According to PET-OMat-S (machine-learned potential), tetragonal ordered CsI0.5Br0.5 in P4/mmm (1/1 superlattice) has a formation energy per atom of -1.7 eV atom⁻¹. At the PBEsol level, trigonal ordered Al0.5Ga0.5N in P3m1 (3/3 superlattice) shows a relative permittivity ε_r (electronic contribution, averaged over directions) of 5.140, a polarization-averaged long-wavelength refractive index of 2.267 and a signed birefringence (n_ε − n_ω) of 0.036. Experimentally, Al0.5Ga0.5N (alloy, P63mc) has an electronic permittivity of 4.4 (film, in the basal plane, infrared ellipsometry). According to PBE+D4, a 2D slab of Bi2Se3 (bilayer, 180° twist, Se on top of Se) has an ionization potential (IP) of 5.7 eV. At the SevenNet-0 (machine-learned potential) level, tetragonal FeCr in P4/mmm (3/3 superlattice) shows a volume of 12 Å^3/atom. At the PBE+D3(BJ) level, a sheet of Sb2Te3 (two layers, turned 180°, Te over Sb) (remark: doubtful) shows an ionization potential (IP) of 4.6 eV. According to LDA, a 2D slab of AlInCdS4 (double layer, interlayer rotation 180°, S over a subsurface S site) (remark: doubtful) has an electron affinity (EA) of 4.4 eV. According to PBEsol, trigonal YLaGd2O6 in P3m1 (1/1 superlattice) has a volume of 14 Å^3/atom. According to LDA, rhombohedral As2FeGaO6 in R3m (remark: not the ground state) has an electron band mass of 2.04 m_0. At the LDA level, B2 MgLi in Pm-3m shows a calculated energy gap of 0.0 eV. At the PET-OMAD-S (machine-learned potential) level, tetragonal HgAs2 in I4122 shows a formation energy per atom of 0.1 eV atom⁻¹. According to PBE0@PBE, monoclinic SnZrS3Te in P2 (2/2 superlattice) has a calculated energy gap of 2.9 eV. According to PBE+D3(BJ), a 2D slab of GaS (parallel-stacked bilayer with S in the hollow position) has an ionization potential (IP) of 6.0 eV.